crystal & space group & system & theory & remark & result & experiment \\
\hline
Hf$_2$Si$_2$PI & P4mm, No. 99 & - & WC & doubtful & density of electronic states g(E) within roughly 0.2 eV on either side of the Fermi level 0.196 states/eV per atom & - \\
AlNiCo$_2$ & Pmmm, No. 47 & on the lattice of Co2PtAl & DFT (LDA) & - & net spin moment 0.71 μB per atom & - \\
WSiC$_2$ & P3m1, No. 156 & P3m1 order with 12% unlike pairs & DFT-PBEsol & - & density of electronic states g(E) within roughly 0.4 eV on either side of the Fermi level 0.339 states/eV per atom; ΔE relative to the P63mc configuration -134.9 meV atom⁻¹ & - \\
NbAs & I4$_1$md, No. 109 & - & optB88-vdW & without LO-TO splitting & highest-frequency Γ mode without LO–TO splitting 265 cm^-1 & highest zone-centre phonon = 268 cm⁻¹ (at room temperature, by Raman spectroscopy, on a single crystal) \\
In$_3$AsSb$_2$ & Imm2, No. 44 & +1.5% uniaxial strain along [100] & DFT-PBE & - & V/N 34.3 Å3/atom & - \\
HfZr & P-6m2 & +1% biaxial strain in the (0001) plane & PET-MAD-S 1.6 (machine-learned potential) & without LO-TO splitting & highest-frequency Γ mode without LO–TO splitting 135 cm^-1 & - \\
VHfH$_3$ & Cmcm, No. 63 & - & MACE-MPA-0 (machine-learned potential) & - & lowest optical-branch frequency at the BZ center (negative for an imaginary mode) 56.45 cm^-1 & - \\
HgTe & P63/mmc & - & DFT-PBE & doubtful & density of electronic states g(E) within roughly 0.2 eV on either side of the Fermi level 0.242 states/eV per atom & - \\
Si2GeO6 & C2 & - & DFT-PBEsol & - & V/N 13.1 Å3/atom & - \\
Sb$_2$Te$_3$ & R$\bar{3}$m, No. 166 & -3% biaxial strain in the (0001) plane & PET-MAD-S 1.6+D3(BJ) (machine-learned potential) & - & strain-induced change in total energy 12.55 meV atom⁻¹; mean in-plane stress (negative in compression) -2.126 GPa & - \\
MoTaAs3 & C2/m & - & DFT-PBE & - & shortest Mo–X distance (X in the first shell) 2.534 Å; largest Mo–ligand distance in the first coordination shell 2.626 Å & - \\
AlWN$_2$ & P3m1, No. 156 & - & r²SCAN+D3(BJ)-ATM & - & V/N 9.5 Å3/atom & - \\
SrSbSe2F & P4/nmm & - & SevenNet-l3i5+D3(BJ) (machine-learned potential) & - & V/N 23.7 Å3/atom & - \\
ordered Na$_{0.5}$Li$_{0.5}$S & P6$_3$/mmc, No. 194 & +1.5% biaxial strain in the (0001) plane & DFT-PBE & - & m$_e$* 0.41 m_e & - \\
AlPtMo$_6$ & Pm$\bar{3}$, No. 200 & +3% uniaxial strain along [110] & DFT-PBEsol & - & density of electronic states g(E) within roughly 0.2 eV on either side of the Fermi level 0.550 states/eV per atom; strain-induced change in total energy 11.93 meV atom⁻¹; uniaxial normal stress (compression negative) 8.479 GPa & - \\
Ni$_3$Pt$_2$Co$_3$ & Pm, No. 6 & +1.5% uniaxial strain along [010] & SevenNet-0 (machine-learned potential) & - & strain-induced change in total energy 1.811 meV atom⁻¹; uniaxial normal stress (compression negative) 3.013 GPa & - \\